Computed values

According to DFT (r2SCAN), BaSrO₂ (R3̄m) has a formation energy from the elements of -2.85 eV atom⁻¹.

According to DFT (r2SCAN), L12 FePd₃ (Pm3̄m) has a formation energy from the elements of -0.14 eV atom⁻¹. In the lab, FePd3 (Pm-3m) shows a formation enthalpy of -63.99 kJ/mol, or -0.1658 eV/atom (high-temperature direct synthesis calorimetry).